| Crystal | Space group | expt. | Functional | Average volume per atom [Å^3/atom] |
|---|---|---|---|---|
| B1 Se3 Tl3 | P21/m, #11 | volume 27.18 Å³/atom (diffraction) | GGA-PBE | 31.0 |
| Cu2 O4 U1 | C2/m, #12 | - | r²SCAN+rVV10 | 12.2 |